Calculated properties

With Ziman's formula (on r²SCAN's electron-phonon coupling, with PBEsol's spin-orbit correction), we obtain for Hf$_2$CN in Fd-3m (spin-orbit: if heavy) a temperature coefficient of the phonon-limited resistivity at 300 K (r2SCAN, with any spin-orbit correction) of 0.458 % per K.
With r²SCAN's bands fitted to HSE06's (with spin-orbit coupling), we obtain for β-arsenic telluride (temperature: 300, bands: hse06, carriers: holes, doping: 19) a HSE06+SOC band gap of the bands used of 0.38 eV.
Calculations on oxygen difluoride (OF$_2$) in Aea2 with the Bethe-Salpeter equation for an X-ray absorption spectrum (on r²SCAN's bands) yield a F K-edge XANES first-peak cross section (BSE) of 5.36 Mb.
With r²SCAN+rVV10, we obtain for NF3·HF in Cm a shear modulus of 5 GPa and a Young's modulus (Y) of 13 GPa.
When K2Cd2Te3 (P21/c) is measured, the band gap is 1.93 eV (optical). Calculations on K$_2$Cd$_2$Te$_3$ in P4$_1$2$_1$2 with HSE06 yield a calculated electronic band gap of 1.9 eV.
Calculations on ScAlTiO$_5$ in Pnma with r²SCAN yield a high-frequency dielectric constant of 4.12, a frequency of the lowest Γ-point optical mode of 96 cm^-1 and a highest Γ-point phonon frequency including LO–TO splitting of 949 cm^-1.
With HSE06, we obtain for YPaO$_4$ in P4/mmm a net magnetization of 0.0 μB/atom.
Calculations on ScGeTaN$_4$ in P4$_1$22 with a learned potential, harmonic, on a structure that the potential relaxed and DFT didn't yield a minimum optical mode frequency at Γ from a machine-learning force field (MLFF, imaginary modes negative) of -96 cm^-1, an ω$_{max}$(Γ) (MLIP, no LO-TO splitting) of 820 cm^-1, a phonon ω$_{min}$ over cell-doubling q (ML potential, < 0 if imaginary) of -38 cm^-1, a frequency of the most unstable phonon mode with a machine-learned interatomic potential (negative, or 0 if all modes are stable) of -96 cm^-1 and a maximum phonon frequency (machine-learning potential) of 820 cm^-1.
With Boltzmann equation in the hybrid HSE06, with Mg's mass set to 65.4, we obtain for MgAl10O16 in R3m (temperature: 300, grain: 20, mass of: Mg, mass: 65.4) a direction-averaged κ$_L$ (20 nm grains, 300 K, HSE06 phonon BTE, one element's mass modified) of 5.30 W/m·K.
Calculations on the (110) surface of half-Heusler MnIrSb in F-43m with r²SCAN yield a workfunction of 4.5 eV.
With r²SCAN+U, we obtain for Na$_2$CuZrO$_4$ in C2/m a bulk modulus of 103 GPa.
With r²SCAN, we obtain for Ni4Zn3Al in I4/mmm a V/N of 12 Å3/atom.